Simulation summary

With DFT-PBEsol, we obtain for Ge an isotropic shear modulus μ (Hill approximation) of 48.09 GPa, a VRH Young's modulus of 116.7 GPa, a C11 of 115.2 GPa, a C12 of 44.26 GPa, a C44 of 58.97 GPa and a VRH Poisson's ratio of 0.213. Experiment gives it a shear modulus of 55.3 GPa, a Young's modulus of 128 GPa, a C11 of 124 GPa (diamond, 298 K, ultrasound), a C12 of 48.3 GPa (single crystal, 298 K, adiabatic), a C44 of 66.8 GPa (single crystal, 293 K, high purity) and a Poisson's ratio of 0.278 (close to -s12/s11, cube-axis value). Calculations on Ge3 Ni2 Pd1 Ta1 Ti2 (space group Amm2, #38) (-1.5% biaxial strain parallel to (001)) with DFT-PBE yield a calculated band gap of 0.0 eV. With PET-OMat-S (machine-learned potential), we obtain for Ca2Ti2MnO8 (space group C2/m) (+2% biaxial strain in the (001) plane, other dimensions held) (remark: without LO-TO splitting) a highest-frequency Γ mode without LO–TO splitting of 638 cm⁻¹. With DFT-PBEsol, we obtain for Cl9 K3 Sb2 (space group P321, #150) (+1.5% biaxial strain parallel to (0001)) a harmonic mean of the directional hole effective masses of 0.769 m₀, a strain energy of 0.263 meV per atom and a mean in-plane stress σ_∥ (positive = tensile) of 0.160 GPa.